Simulation summary

## tetragonal TaScO4 (space group P-4m2), under 3 GPa pressure
DFT-PBEsol results
calculated Eg (direct): 2.921 eV

## GeSiO4 (space group Cmmm), -1% biaxial strain in the (100) plane
HSE06@PBE results
calculated Eg (direct): 4.925 eV

## tetragonal TaAlO4 (space group I41/a)
HSE06@PBE results
calculated Eg (direct): 5.570 eV

## MoSeTe, sheet, -3% uniaxial strain along a shortest lattice vector
HSE06@PBE results
calculated Eg (direct): 1.961 eV

## orthorhombic ZnGeN2 (space group Pna21), +3% biaxial strain in the (001) plane, other dimensions held
HSE06@PBE results
calculated Eg (direct): 2.840 eV
experimental value: unstrained ZnGeN2 (Pna21): band gap 3.4 eV (photoluminescence)

## orthorhombic SnGeSe2 (space group Pmc21)
DFT-HSE06 results
calculated Eg (direct): 1.437 eV

## TiO2 (space group P3121), -1% uniaxial strain along [0001]
WC results
remark: doubtful: the cells may differ in a second way, such as a distortion that only some of them made, so their differences needn't come from the stated change
calculated Eg (direct): 3.569 eV
experimental value: unstrained TiO2 (anatase, I41/amd): smallest direct gap 3.98 eV (experiment quoted from earlier work)

## Ga2AlAs3 (space group P3m1), +2.4% biaxial strain in the (0001) plane, other dimensions held
GW (G₀W₀@PBE) results
calculated Eg (direct): 0.688 eV

## tetragonal Zr2LaNaO6 (space group P4/mmm), under 4 GPa pressure
DFT (LDA) results
calculated Eg (direct): 3.225 eV

## orthorhombic BiLaTe3 (space group Cmcm)
DFT-HSE06 results
remark: doubtful: the step to a band edge, which was taken from another method's bands, may not hold here
calculated Eg (direct): 0.679 eV

## rhombohedral GeSi3 (space group R3m)
HSE06@PBE results
calculated Eg (direct): 1.657 eV

## MgZnO2 (space group I-42d), +1% biaxial strain in the (100) plane, other dimensions held
DFT-PBE results
calculated Eg (direct): 1.999 eV
experimental value: MgZnO2 (alloy, P63mc): band gap 4.5 eV (film)

## trigonal Zn2SeS (space group P3m1), +1% axial strain in the [11-20] direction
DFT-HSE06 results
calculated Eg (direct): 2.677 eV

## GaAl2N3 (space group P3m1), +3% biaxial strain in the (0001) plane, other dimensions held
PBE0@PBE results
calculated Eg (direct): 4.362 eV
experimental value: GaAl2N3 (alloy, P63mc): band gap 4.87 eV (film, optical transmittance and reflectance)

## rhombohedral AlGa6P3As4 (space group R3m), -3% axial strain in the [11-20] direction
DFT-PBEsol results
calculated Eg (direct): 0.845 eV

## rock-salt PbTe (space group Fm-3m)
DFT-HSE06 results
calculated Eg (direct): 1.086 eV
experimental value: smallest direct gap 0.32 eV (rocksalt, 300 K)

## orthorhombic NbScBa2O6 (space group Amm2)
SCAN results
calculated Eg (direct): 2.160 eV

## tetragonal AlGa2PAs2 (space group I-4m2), (100) biaxial strain, ε∥ = -3.6%, ε⊥ = 0
PBEsol+D3(BJ) results
calculated Eg (direct): 1.070 eV

## MoWSe4 (space group P-3m1), +1.2% uniaxial strain along [11-20]
PBE+D3(BJ) results
calculated Eg (direct): 1.268 eV
experimental value: unstrained MoWSe4 (alloy, P63/mmc): smallest direct gap 1.6 eV (80 K, reflectance)

## orthorhombic SnGe2SeTe2 (space group Imm2), under biaxial strain of +2.4% in the (001) plane
mBJ results
calculated Eg (direct): 0.302 eV

## orthorhombic ZrSrO3 (space group Cmcm)
DFT-PBEsol results
calculated Eg (direct): 3.570 eV

## tetragonal AgSrSeCl (space group P4/nmm)
HSE06@PBE results
calculated Eg (direct): 1.970 eV

## rhombohedral Zn2HgMg2O5 (space group R3m)
PBEsol+U results
remark: doubtful: the gap is so narrow that the bands may be crossed or inverted
calculated Eg (direct): 0.053 eV

## rhombohedral HgKBr3 (space group R3c)
DFT-HSE06 results
calculated Eg (direct): 1.075 eV